First-principles data

[r²SCAN] tetragonal Pb₂HfNbO₆ (P4/mmm), ordering with P4/mmm symmetry, 67% of pairs unlike: cell volume per atom = 13.8 A^3/atom
[PET-MAD-S 1.6 (machine-learned potential)] Y4HfN5 (I4/m): cell volume per atom = 14.0 A^3/atom
[PET-MAD-S 1.6+D3(BJ) (machine-learned potential)] 4H-silicon carbide (P6₃mc), initialized in the P63mc phase: cell volume per atom = 10.2 A^3/atom [lab value: SiC (24-layer polytype, R3m): volume 10.37 Å³/atom (diffraction)]
[PET-OMAD-S+D3(BJ) (machine-learned potential)] monoclinic C₁₀H₉NO₂ (P2₁): cell volume per atom = 9.3 A^3/atom [lab value: volume 9.85 Å³/atom (294 K, diffraction)]
[PBEsol] tetragonal MnFe₂PdPt₂ (P4mm) (remark: not the ground state): cell volume per atom = 13.7 A^3/atom
[PET-MAD-S 1.6+D3(BJ) (machine-learned potential)] monoclinic C₆H₅N₃OS (P2₁), at a pressure of 6 GPa: cell volume per atom = 8.2 A^3/atom [lab value: C6H5N3OS (P21) at ambient pressure: volume 10.86 Å³/atom (diffraction)]
[PET-OMat-S (machine-learned potential)] monoclinic La₂YIn₃S₆ (C2/m), +1.5% biaxial strain parallel to (010): cell volume per atom = 28.7 A^3/atom
[PET-MAD-S 1.6 (machine-learned potential)] In7GaP2As6 (Pmm2): cell volume per atom = 27.0 A^3/atom